Simulation summary

## Ga₃Fe₂Mn (space group Cmmm, #65)
HSE06 results
formation energy per atom: -0.16 eV/atom

## BiGa₂Ir₄Nb₄Sb (space group I-4, #82)
r²SCAN results
directionally averaged hole effective mass (harmonic mean): 0.459 m₀

## C₂H₂O₄ (space group P2₁/c, #14), under 3 GPa
DD-PBE0 results
calculated minimum direct band gap: 7.186 eV

## CdSrCs₂Cl₆ (space group Fm-3m, #225), -0.8% equibiaxial strain in (110)
r²SCAN results
lowest optical-branch frequency at the BZ center (negative for an imaginary mode): -30.27 cm⁻¹
mean electronic dielectric constant ε_∞: 2.740
orientationally averaged refractive index in the long-wavelength limit: 1.655

## TaNbMo8 (space group Cmmm)
PBEsol results
volume: 15.7 Å³ per atom

## HfCuAg (space group I4mm)
HSE12s results
calculated E_g: 0.00 eV

## Y₃MgO (space group Pm-3m, #221)
vdW-DF3-opt2 results
Poisson's ratio (Voigt–Reuss–Hill average): 0.222
polycrystalline P-wave velocity: 5.489 km/s
transverse elastic wave velocity in the polycrystal: 3.281 km/s
Debye temperature (elastic): 385.2 K

## NiPdIrTa (space group I-4m2, #119)
RPA@r²SCAN results
formation energy per atom: -0.46 eV/atom

## NaRbS (space group P4/nmm, #129), -1% uniaxial strain parallel to [001]
PBEsol results
lowest optical-branch frequency at the BZ center (negative for an imaginary mode): 65.25 cm⁻¹
mean κ_lat (T = 300 K): 1.538 W m-1 K-1
phonon thermal conductivity perpendicular to the c-axis at 300 K: 1.647 W m-1 K-1
c-axis κ_lat at 300 K: 1.321 W m-1 K-1
direction-averaged lattice contribution to the thermal conductivity at 300 K with every element isotopically pure: 1.542 W m-1 K-1

## AgCoBa₂N (space group P4/mmm, #123)
TM results
volume: 23.2 Å³ per atom

## Ge₂SnS₂Se₄ (space group P3m1, #156)
rVV10 results
Voigt–Reuss–Hill shear modulus: 14.77 GPa
isotropic Young's modulus in the Voigt–Reuss–Hill (VRH) scheme: 39.05 GPa
C11: 95.13 GPa
C12: 34.30 GPa
C13: 25.52 GPa
C33: 30.19 GPa

## CoAl₂ (space group P4/mmm, #123)
HSE06 results
calculated E_g: 0.00 eV

## ordered Zr₂Al₀.₅Ga₀.₅ (space group I422, #97)
HSE06 results
remark: doubtful: it includes the strain energy of another functional's geometry
formation energy per atom: -0.45 eV/atom

## Bi₃Ca₂ (space group C2/m, #12)
rev-vdW-DF2 results
density of states N(E) averaged over approximately E_F ± 0.4 eV: 0.412 states/eV per atom

## InS (space group R-3m), -1% biaxial strain in the (0001) plane
r²SCAN+D3(BJ) results
remark: without LO-TO splitting
highest Γ-point phonon frequency: 304 cm⁻¹
measured: unstrained InS (Pnnm): highest zone-centre phonon 317.6 cm⁻¹ (single crystal, 300 K, Raman scattering)

## ordered BaS₀.₅Te₀.₅ (space group R3m, #160)
HSE06 results
volume: 50.5 Å³ per atom